chlorargyrite (AgCl): theory against experiment

Direct gap: calculated: r²SCAN 3.54 eV; HSE06 4.53 eV; r2SCAN+D3 3.64 eV; rVV10 2.75 eV; vdW-DF-cx 3.03 eV; r2SCANh, on the r2SCAN structure 4.39 eV; rSCAN 3.69 eV; r2SCANh 4.38 eV; GGA-PBEsol 3.06 eV; CAM-B3LYP, on the r2SCAN structure 7.54 eV; HSE06+D3 4.64 eV; PW91 2.98 eV; LDA 2.98 eV; DD-RSH-CAM with spin-orbit coupling, on the r2SCAN structure 5.48 eV | expt.: 5.1 eV (smallest direct gap, roughly, at an unstated temperature, from the absorption edge)
Grüneisen parameter at 300 K: calculated: r²SCAN 2.158; GGA-PBEsol 2.32; LDA 2.061 | expt.: 2.08 (rock salt, 300 K); 2.12 (derived from expansion, compressibility and heat capacity)
Shear modulus: calculated: PBE0 8.36 GPa; PBE+D3 8.64 GPa; r2SCAN0 9.52 GPa; r2SCAN+D4 8.55 GPa; HSE06 8.2 GPa; r2SCANh 8.88 GPa; rVV10 8.58 GPa; r²SCAN 8.11 GPa; LDA 8.84 GPa; rev-vdW-DF2 7.99 GPa; GFN1-xTB (tight binding) 8.88 GPa; GGA-PBE 6.88 GPa; optB88-vdW 8.23 GPa; GGA-PBEsol 7.78 GPa | expt.: 7.1 GPa